{"compound": "orthorhombic CuBiBaTe2Se", "space_group": "Cmc21", "method": "PBEsol", "mean atomic volume [Å³ per atom]": 29.5}
{"compound": "rhombohedral MnLa2CaO6", "space_group": "R-3", "method": "AM05", "mean atomic volume [Å³ per atom]": 12.9}
{"compound": "orthorhombic Ru2CoY2", "space_group": "Immm", "method": "PBEsol", "mean atomic volume [Å³ per atom]": 18.7}
{"compound": "tetragonal digallium pentatelluride (Ga2Te5)", "space_group": "I4/m", "method": "PBEsol", "mean atomic volume [Å³ per atom]": 29.9}
{"compound": "orthorhombic Ag2CuAu9", "space_group": "Cmmm", "system": "pressure: 4 GPa", "method": "PBEsol", "mean atomic volume [Å³ per atom]": 16.1}
{"compound": "zircon-type hafnium silicate", "system": "+0.5% isotropic strain within the (001) plane", "experiment": "unstrained HfSiO4 (I41/amd): volume = 10.73 Å³/atom (diffraction)", "method": "PBEsol", "mean atomic volume [Å³ per atom]": 10.8}
{"compound": "tetragonal Al2GeSe", "space_group": "I-42d", "system": "-1.6% isotropic strain within the (001) plane", "method": "PBEsol", "mean atomic volume [Å³ per atom]": 23.4}
{"compound": "ZnPtSn", "space_group": "F-43m", "method": "HSE06", "mean atomic volume [Å³ per atom]": 19.6}
{"compound": "trigonal Zr2Sn3SSe9", "space_group": "P3m1", "method": "rev-vdW-DF2", "mean atomic volume [Å³ per atom]": 25.5}
{"compound": "tetragonal SnFeRuZr", "space_group": "P42/mmc", "method": "SevenNet-l3i5 (machine-learned potential)", "mean atomic volume [Å³ per atom]": 16.4}
{"compound": "trigonal Cu2CaSrAs2", "space_group": "P-3m1", "method": "PBEsol", "mean atomic volume [Å³ per atom]": 20.4}
{"compound": "rhombohedral TiTa4C5", "space_group": "R-3m", "method": "HSE06", "mean atomic volume [Å³ per atom]": 10.8}
{"compound": "tetragonal LaBaSe2F", "space_group": "P4/nmm", "method": "r2SCAN", "mean atomic volume [Å³ per atom]": 28.5}
{"compound": "rhombohedral Zr3HfY4O14", "space_group": "R-3m", "method": "PBEsol", "mean atomic volume [Å³ per atom]": 12.9}
{"compound": "NbNi", "space_group": "Pmma", "system": "-1.2% uniaxial strain along [001]", "method": "PET-OMat-S (machine-learned potential)", "mean atomic volume [Å³ per atom]": 14.3}
{"compound": "monoclinic Au2AgCsSe2", "space_group": "C2/m", "system": "C2/m-ordered, unlike-pair fraction 67%", "method": "PBEsol", "mean atomic volume [Å³ per atom]": 30.6}
{"compound": "Ba2Pt3CuSn4", "space_group": "P-4m2", "method": "HSEsol+SOC", "mean atomic volume [Å³ per atom]": 23.2}
{"compound": "orthorhombic Hg3ZnSTe3", "space_group": "Pmm2", "method": "PBEsol", "mean atomic volume [Å³ per atom]": 30.2}
{"compound": "trigonal TaHf5GeC3", "space_group": "P3m1", "method": "PBEsol", "mean atomic volume [Å³ per atom]": 15.8}
{"compound": "tetragonal iodine (I)", "space_group": "I4/mmm", "system": "pressure: 6 GPa", "experiment": "I (Cmce) at ambient pressure: volume = 41.15 Å³/atom (100 K, diffraction)", "method": "HSE06+D3(BJ)", "mean atomic volume [Å³ per atom]": 29.2}
{"compound": "Ti2PSb", "space_group": "P63/mmc", "system": "+2% uniaxial strain along [11-20]", "method": "HSE06", "mean atomic volume [Å³ per atom]": 17.8}
{"compound": "ZnCu2In2S5", "space_group": "P1", "method": "r2SCAN", "mean atomic volume [Å³ per atom]": 20.9}
{"compound": "cubic CaSiSe3", "space_group": "Pm-3m", "method": "WC", "mean atomic volume [Å³ per atom]": 23.0}
{"compound": "Hf2Sn3S6Se4", "space_group": "P3m1", "system": "at 1 GPa", "method": "PET-MAD-S 1.6+D3(BJ) (machine-learned potential)", "mean atomic volume [Å³ per atom]": 23.2}